First-principles data

DFT-PBEsol gives HfZr3N4 [Imm2] a volume of 12 Å³/atom.

MACE-MPA-0+D3(BJ) (machine-learned potential) gives ordered GaSe0.75S0.25 [No. 8] a bulk modulus of 37 GPa.

PBE0@PBE predicts that neutral sulfur on the selenium site (site 3 of 3) in ordered HfS0.5Se1.5 [No. 156] (24 atoms per supercell) has a calculated widest gap near the Fermi level of 1.856 eV and a calculated gap between filled and empty levels of 1.856 eV. When undoped HfS0.5Se1.5 (alloy, P-3m1) is measured, the band gap is 1.35 eV (300 K, optical absorption edge).

HSE03 predicts that a 2D sheet of ordered AlSe0.5S0.5 has a calculated widest gap near the Fermi level of 2.630 eV and a calculated gap between filled and empty levels of 2.630 eV.

DFT-PBEsol predicts that WTi3O8 [No. 21] has a lattice constant a of 5.441 Å, a lattice constant b of 9.463 Å, a lattice constant c of 5.443 Å, a density of 5.397 g/cm³, a mean distance to the nearest neighbour of 1.939 Å and a mean distance from Ti to its 6 nearest neighbours of 1.978 Å.

DFT-PBEsol predicts that the (100) surface of InAl3As4 [I4/mmm] (10.7 Å film) has a mean distance to the nearest neighbour of 2.594 Å, a distance between the film's outermost nuclei of 8.515 Å and a shortest distance between two atoms of 2.537 Å.

DFT-PBE gives the CoPdSi2 (001) surface [No. 4] (film 9.3 angstroms in thickness) a calculated band gap of 0.0 eV.

PBEsol+D3 predicts that the zinc-blende ZnS (110) surface (film 5.8 angstroms in thickness) has an electron affinity of 3.5 eV. In the lab, it shows an electron affinity of 3.8 eV ((110) face, photoemission ionisation energy minus band gap).

DFT-r2SCAN gives rock-salt aluminum arsenide [No. 225] a lattice constant a of 5.259 Å.

DFT-r2SCAN predicts that a 2D sheet of carbon [No. 69] (2-layer-thick film) (remark: doubtful) has a work function of 4.3 eV. Measurements on C (bilayer graphene, P63/mmc) find a work function of 4.37 eV (few layers, film, 2 layers, 300 K, scanning Kelvin probe microscopy with gold-calibrated tip).

DFT-PBEsol predicts that the Ti3CN2 (10-10) surface [No. 164] (film 5.2 angstroms in thickness) has a mean distance to the nearest neighbour of 1.922 Å, a distance between the film's outermost nuclei of 3.974 Å and a shortest distance between two atoms of 1.891 Å.

DFT-r2SCAN predicts that the wurtzite indium nitride (10-10) surface (film 9.2 angstroms in thickness) has an electron affinity of 4.7 eV. Measurements on InN (P63mc) find an electron affinity of 5.8 eV (approximate).